[DFT (LDA)] paramelaconite (Cu4O3), +3.6% (001) biaxial strain: density of electronic states g(E) within roughly 0.4 eV on either side of the Fermi level = 0.472 states/eV per atom, spin polarization near the Fermi level = 2.01 %, maximum site-projected spin moment = 0.139 μB, strain energy = 8.905 meV/atom, avg. in-plane stress (+ = tension) = 4.115 GPa; vs experiment: Cu4O3 (I41/amd): ordered moment = 0.46 μB (for Cu, on Cu²⁺, the only magnetic site, by neutron diffraction, on a natural single crystal)